Simulation summary

formula, symmetry, system, method, remark, result, experiment
CGe3, P-6m2, -, MACE-MPA-0 (machine-learned potential), without LO-TO splitting, ω_max(Γ) 617 cm-1, -
Fe5Li5Mn2O12, C2, -, r2SCAN, -, highest spin moment of any atom 4.050 Bohr magnetons, -
LaPt2Si, R-3m, "uniaxially strained by +2% along [11-20], zero transverse strain", PBE, -, density of states within about 0.2 eV of the Fermi energy 0.453 states/eV per atom; Fermi velocity averaged over the Fermi surface 6.217 10⁵ m/s; strain-induced change in total energy 4.762 meV per atom; uniaxial stress (tension positive) 3.556 GPa, -
BaO6SrTi2, P4/mmm, -, PET-OMat-S (machine-learned potential), -, average volume per atom 12.7 Å^3/atom, -
B2 RuZr, Pm-3m, 2 GPa, PBE, -, average volume per atom 17.4 Å^3/atom, RuZr (Pm-3m) at ambient pressure: volume = 17.21 Å³/atom (diffraction)
Sr2TeO5, C2/c, -, PBEsol, -, theoretical energy gap 2.51 eV, -
Mg4H2O5, P-3m1, "+1.5% uniaxial strain along [1-100], other dimensions held", HSE06@PBE, -, theoretical direct band gap 6.007 eV, -
Ti3TaAl8, Imm2, -, PBEsol, -, average volume per atom 15.6 Å^3/atom, -
CdMn2O3, C2/m, ferromagnetically ordered, LDA, -, density of states within about 0.4 eV of the Fermi energy 0.184 states/eV per atom; spin polarization around the Fermi energy 46.75 %; highest spin moment of any atom 4.745 Bohr magnetons, -
O6Pb2TiZr, Pmm2, +0.75% isotropic strain within the (010) plane, MACE-MPA-0 (machine-learned potential), doubtful: it relaxed to a cell whose proportions differ from the given one's by over 8%, average volume per atom 14.9 Å^3/atom, -
Gd2Au2GaP, P-6m2, at 2 GPa, PET-OMat-S (machine-learned potential), -, average volume per atom 21.1 Å^3/atom, -
Ge2N2O, Imm2, -, r2SCAN, doubtful: it includes the strain energy of another functional's geometry, E − E(Cmc21) 25.66 meV per atom, -
GeS, F-43m, -, PBEsol, doubtful: it includes the strain energy of another functional's geometry, formation enthalpy 0.07 eV per atom, "GeS (orthorhombic, Pnma): formation enthalpy = -69 kJ/mol"
Se10Ta3V, Pm, -, PBE, doubtful: it includes the strain energy of another functional's geometry, formation enthalpy -0.35 eV per atom, -
O6SSn3, P21/m, -, rev-vdW-DF2, -, electron effective mass m* 0.90 m0, -
AlGaN2, P3m1, -, PW91, -, theoretical energy gap 2.64 eV, -
NiAs-type BiPt, -, -, PBEsol, -, formation enthalpy -0.26 eV per atom, -
Ge2N8Si3Sn, Pm, -, PBEsol, doubtful, formation enthalpy -0.57 eV per atom, -
Cs3Sb2I9, P-3m1, -, PBE, -, unit cell dimension a 8.664 Å; lattice constant c 10.64 Å; volumetric mass density 4.283 g/cm3; avg. NN distance rNN 3.268 Å; shortest I–neighbor distance in the first coordination shell 2.916 Å; maximum distance from I to its first-shell neighbors 3.182 Å, "a = 8.407, c = 10.399 Å (layered polymorph, 300 K, powder XRD)"
ZrTi5C2N2, C2, -, MACE-MPA-0 (machine-learned potential), -, lowest optical-branch frequency at the BZ center (negative for an imaginary mode) 161.0 cm-1, -
ErYAg6, R-3m, -, SevenNet-l3i5 (machine-learned potential), -, average volume per atom 20.8 Å^3/atom, -
ScGaO3, P63/mmc, +1.2% biaxial strain in the (11-20) plane, LDA, -, strain-induced change in total energy 3.000 meV per atom; avg. in-plane stress (+ = tension) 3.711 GPa, -
O4VW, Cmmm, "AFM, alternating (001) planes", vdW-DF2, -, average volume per atom 11.4 Å^3/atom, -
AlGa2P3, P3m1, +2% isotropic strain within the (0001) plane, r2SCAN, -, average volume per atom 21.2 Å^3/atom, -